Computed values

Q: What does r2SCAN+rVV10 give for MnGeS4 (space group C2/m)?
A: The density of states within about 0.2 eV of the Fermi energy is 0.117 states/eV per atom, the spin polarisation near the Fermi level is 11.07 %, the G_Hill is 26.20 GPa, the modulus of elasticity (Hill average) is 64.76 GPa, the max. atomic spin moment ms is 3.062 μ_B and the ν (Hill average) is 0.236.

Q: What does MS1 give for titanium vanadium nickel silicide (TiV2NiSi2) (space group R-3m, no. 166) (-4.5% biaxial strain in the (0001) plane) (remark: doubtful: the average over energy may be far from the value at the Fermi level itself, and can even change the other way)?
A: The density of states within about 0.2 eV of the Fermi energy is 0.740 states/eV per atom.

Task: estimate the DFT (r2SCAN) result for intermetallic Ca8Mg5Zn (space group Cmmm, no. 65) (at 2 GPa).
Answer: volume per atom 30.1 Å^3/atom

Q: What does rVV10 give for CH7P7Se4 (space group Pc, no. 7)?
A: The min. optical phonon freq. at Γ (imag. as negative) is 15.20 1/cm.

Task: estimate the MACE-MPA-0 (machine-learned potential) result for Pd2CaGeSi (space group P4/nmm, no. 129).
Answer: min. optical phonon freq. at Γ (imag. as negative) 55.93 1/cm

Q: What does DFT (PBEsol) give for NbCoSi (space group R-3m)?
A: The volume per atom is 14.9 Å^3/atom.

Task: estimate the DFT (PBEsol) result for BiAlPt2ZrHf (space group I-4, no. 82) (+2% uniaxial strain along [001], other dimensions held).
Answer: hole effective mass mh* harmonically averaged over directions 0.577 mₑ, elastic strain energy 5.183 meV/atom and σ (uniaxial, tension positive) 3.940 GPa

Q: What does DFT (PBEsol) give for intermetallic Ta3Mn8Mg (space group P3m1, no. 156)?
A: The net magnetization is 0.07 μB/atom.

Task: estimate the SevenNet-l3i5 (machine-learned potential) result for tantalum oxide (Ta3O8) (space group Pmma, no. 51) (+0.75% uniaxial strain along [010]).
Answer: volume per atom 13.9 Å^3/atom
In experiments on unstrained Ta3O8 (Pmma), the volume is 13.02 Å³/atom (diffraction).

Task: estimate the PBEsol+DMFT result for intermetallic Ti6IrCu (space group I4/mmm, no. 139).
Answer: calculated E_gap 0.00 eV

Task: estimate the DFT (r2SCAN) result for cubic lanthanum gallium oxide.
Answer: absorption edge at α = 10 μm⁻¹ 4.696 eV, reflectivity R(λ = 589 nm) 14.22 %, index of refraction at 589 nm 2.211, extinction coefficient at 589 nm 0.000, index of refraction at 193 nm 2.549 and extinction coefficient at 193 nm 0.674

Q: What does HISS give for USbBi (space group P4/nmm, no. 129) (+3.6% biaxial strain in the (001) plane)?
A: The net magnetization is 0.00 μB/atom.

Task: estimate the PBEsol+D3(BJ) result for aluminum tin iodide (Al2SnI6) (space group R3, no. 146) (on the lattice of Ga2SnI6).
Answer: calculated E_gap 2.04 eV

Task: estimate the PET-OMAD-S (machine-learned potential) result for yttrium titanium nitride (YTi2N3) (space group I4/mmm, no. 139).
Answer: volume per atom 11.0 Å^3/atom

Q: What does hybrid DFT (HSE06) give for intermetallic Mn2Ni3Au3 (space group Pmmm, no. 47)?
A: The calculated E_gap is 0.00 eV.

Task: estimate the hybrid DFT (HSE06) result for sodium cadmium aluminum telluride (NaCd2AlTe4) (space group I-42m, no. 121).
Answer: calculated E_gap 2.00 eV